r2SCAN run on Ti2TaMnCo4 (P4/mmm) finished: E_form = -0.33 eV per atom
r²SCANh run on Sr4GeN4 (C2/c) finished: E_form = -0.75 eV per atom
r2SCAN run on Pa3HfCu2Au6 (P6/mmm) finished: E_form = -0.41 eV per atom
r2SCAN run on K2SrSi2O6 (C2/m) finished: E_form = -2.81 eV per atom
BEEF-vdW run on Gd2O3 (P21/m) finished: E_form = -3.41 eV per atom [measured: Gd2O3 (Ia-3): formation enthalpy = -1819.6 kJ/mol (298.15 K)]
r2SCAN run on LaCoO3 (R-3c) finished: E_form = -2.54 eV per atom [measured: formation enthalpy = -1232 kJ/mol, or -2.554 eV/atom (powder, 298.15 K, acid solution calorimetry)]
r2SCAN run on TlYSe2 (R-3m) finished: E_form = -1.62 eV per atom
r2SCAN run on LaMgAlSiN4 (I-4) finished: E_form = -1.37 eV per atom
r²SCANh run on RaZn7Sc15GaO32 (Cm) finished: E_form = -3.16 eV per atom
r²SCAN+rVV10 run on Sr5Bi3 (P63/mcm) finished: E_form = -1.10 eV per atom
r2SCAN run on MoReB (Fmmm) finished: E_form = -0.31 eV per atom
r²SCAN+U run on Ti5O7 (C2/m) finished: E_form = -2.99 eV per atom
r2SCAN run on Mg3Zn16AlO(OH)20F19 (P1) finished: E_form = -1.96 eV per atom
r²SCAN+U run on VSiO4 (Cmcm) finished: E_form = -2.69 eV per atom
r2SCAN run on Li4Ba2CaSi2N6 (C2/m) finished: E_form = -1.00 eV per atom
r2SCAN run on ZnInF3 (Pm-3m) finished: E_form = -2.24 eV per atom
r²SCAN+rVV10 run on DyY3S6 (P21/m) finished: E_form = -2.42 eV per atom
r²SCAN+rVV10 run on TaNb3Pt4In3Ga (I222) finished: E_form = -0.56 eV per atom
r²SCAN+rVV10 run on Cd3TeSe2 (P3m1) finished: E_form = -0.64 eV per atom
r2SCAN run on RhMo2O6 (P42/mnm) finished: E_form = -1.77 eV per atom
r2SCAN run on PdGe (Cmcm) finished: E_form = -0.23 eV per atom
HSE06 run on ScOI (C2/m) finished: E_form = -2.73 eV per atom
r2SCAN run on Ti4Au4C3 (P4/mmm) finished: E_form = -0.54 eV per atom
r2SCAN run on Ge2Si (Cmcm) finished: E_form = 0.02 eV per atom
r²SCAN+rVV10 run on NaCdAlS3 (Cc) finished: E_form = -1.19 eV per atom
r2SCAN run on LaCuS2 (P21/c) finished: E_form = -1.69 eV per atom
r²SCAN+rVV10 run on Ca4SbSe3 (Immm) finished: E_form = -1.93 eV per atom
r2SCAN run on Fe2Al (P-3m1) finished: E_form = -0.14 eV per atom
r2SCAN run on Fe6CoPd (P4/mmm) finished: E_form = -0.09 eV per atom
r2SCAN run on CuTh2N3 (Immm) finished: E_form = -1.32 eV per atom
r²SCAN+rVV10 run on Sr7Cd4As4Te5 (R-3m) finished: E_form = -1.40 eV per atom
r2SCAN run on Y2PdZn16 (R3m) finished: E_form = -0.33 eV per atom